First-principles data

According to r²SCAN+rVV10, Co2Sb4Zn3 (#14) has a formation energy of 0.0 eV/atom. According to r²SCAN, AgNbO3 (#148) has a volume of 14 Å³/atom. Experiment gives AgNbO3 (Pbcm) a volume of 12.15 Å³/atom (292 K, diffraction). At the constrained RPA (on r²SCAN's bands without spin) level, bilayer Ruddlesden-Popper Mo2O7Sr3 shows a Hund's coupling J in the frontier d bands by constrained RPA of 0.30 eV, a ratio of the cost of moving an electron between two ions to its orbitals' spread by hopping of 0.77, a ratio U/W of the frontier d bands by constrained RPA of 0.86 and a repulsion U in the frontier d bands by constrained RPA of 3.2 eV. At the r²SCAN+rVV10 level, Bi5ScSn3 (#1) shows a magnetic moment of 0.0 μB/atom.